Computed values

At the GGA-PBEsol level, SnSb2Te4 (I-4m2, no. 119) (-2% uniaxial deformation along [001]) shows a strain energy per atom of 3.830 meV/atom and a stress along the uniaxial loading direction (positive for tension) of -2.045 GPa.
According to GGA-PBE, calcite-type InBO3 (R-3c, no. 167) has an average volume per atom of 10.8 Å³ per atom. In experiments on InBO3 (R-3c), the volume is 10.36 Å³/atom (296 K, diffraction).
At the GGA-PBEsol level, KFe2BiAs (I4mm) (+0.75% biaxial strain in the (100) plane) shows a magnetic moment of 0.73 μ_B/atom.
According to PET-MAD-S 1.6 (machine-learned potential), ordered PbS0.2Se0.2Te0.6 (I4mm, no. 107) has a formation energy from the elements of -0.56 eV per atom.
At the GGA-PBE level, LaLuAl2O6 (I-42m, no. 121) (biaxially strained by +0.75% in the (001) plane) shows an average volume per atom of 10.7 Å³ per atom.
At the r²SCAN level, In2B3As2Sb3 (Cm) shows an electronic density of states near the Fermi level (within about 0.2 eV) of 0.323 states/eV per atom.
At the GGA-PBE level, Rh2O3 (R-3c, no. 167) (+3% biaxial (0001) strain at constant perpendicular cell length) (remark: without LO-TO splitting) shows a highest optical phonon frequency at Γ of 529 cm-1.
According to r²SCAN, NbMoGe2Si2 (F222) (-1.5% uniaxial strain along [100]) has an average volume per atom of 14.8 Å³ per atom.
According to GGA-PBEsol, Ge2Sb2Se2Te3 (Cm, no. 8) (biaxially strained by +1.2% in the (001) plane) has a strain energy per atom of 2.364 meV/atom and a mean in-plane stress (negative in compression) of 1.193 GPa.
According to GGA-PBEsol, Cs2CdSnBr5Cl (Amm2, no. 38) has a computed VBM–CBM gap of 0.47 eV.
According to optB86b-vdW, Pt (Fm-3m) has a computed VBM–CBM gap of 0.00 eV. When Pt (Fm-3m) is measured, the band gap is 0 eV (a metal, no gap).
According to PET-OMAD-S (machine-learned potential), Be5Hf (P6/mmm) has a C44 of 149.5 GPa, a ν_VRH of 0.160, an aggregate compressional wave velocity VP of 6.452 km s⁻¹, a speed of sound (shear waves, polycrystal) of 4.105 km s⁻¹ and an elastic Debye temperature θD of 622.5 K.